First-principles data

SnSi4C5 (space group P3m1); PBE+D3(BJ); direction-averaged hole mass mh (harmonic mean) 0.610 m_0
Sc4AlInN6 (space group C2/m, No. 12); DFT (LDA) (remark: doubtful: it includes the strain energy of another functional's geometry); E_form -1.80 eV/atom
Ga2AlN3 (space group R3, No. 146); HSE03; calculated minimum direct band gap 3.465 eV [lab value: Ga2AlN3 (alloy, P63mc): band gap 4.09 eV (film, photoluminescence peak)]
HfCl4 (space group P2/c, No. 13); PBE+D3(BJ) (remark: doubtful); mean nearest-neighbour distance 2.376 Å; unit-cell parameter a 6.306 Å [lab value: a = 6.327, b = 7.377, c = 6.2 Å (diffraction, on the paper's own axes)]
Pb3ZnSe4 (space group R-3m, No. 166); DFT (PBE); E_form -0.49 eV/atom
ZnSiP2 (space group P3m1); PET-MAD-S 1.6 (machine-learned potential); E_form -0.28 eV/atom [lab value: ZnSiP2 (I-42d): formation enthalpy -123.9 kJ/mol, or -0.321 eV/atom]
VNbCN (space group P3m1, No. 156), ε_biax = +1.5% in the (0001) plane; PET-OMat-S (machine-learned potential); energy difference ΔE with respect to the unstrained lattice 7.580 meV per atom; direction-averaged in-plane stress σip (positive for tension) 7.954 GPa
K2YAgBr6 (space group Fm-3m); DFT (PBEsol); E_form -1.62 eV/atom
LaCl3 (space group Fm-3m, No. 225); DFT (PBEsol); cell volume per atom 21.4 Å³/atom
CoNiC4 (space group R-3m, No. 166); DFT (PBEsol); electronic DOS in a window of about ±0.2 eV centered on the Fermi energy 0.541 states/eV per atom
NiAs-type MoN (space group P63/mmc), -1% biaxial strain in the (0001) plane; DFT (PBEsol); εzz (z normal to the (0001) plane) 0.568 %
TaCu (space group R-3m, No. 166); DFT (PBEsol); unit-cell parameter a 2.760 Å; lattice constant c 13.70 Å; ρ 13.48 g cm⁻³; mean nearest-neighbour distance 2.760 Å; shortest Ta–neighbor distance in the first coordination shell 2.760 Å; largest Ta–ligand distance in the first coordination shell 2.784 Å
SbGa2PAs2 (space group Cm); DFT (r2SCAN); ρ 5.007 g cm⁻³; mean nearest-neighbour distance 2.416 Å; unit-cell parameter a 6.725 Å; length of lattice vector b 12.03 Å; lattice constant c 4.063 Å; conventional unit cell angle β 116.8 deg
MgZnSSe (space group P3m1); DFT (r2SCAN); conduction-band effective mass 0.21 m_0
cubic perovskite SrTiO3, +1.2% axial strain in the [110] direction; hybrid DFT (HSE06); calculated band-gap energy 3.27 eV [lab value: unstrained SrTiO3 (Pm-3m): band gap 3.2 eV (bulk)]
GaAlSe3 (space group C2/m, No. 12), 0.5 GPa; DFT (PBE); largest Se–ligand distance in the first coordination shell 2.641 Å; relative volume change -0.860 %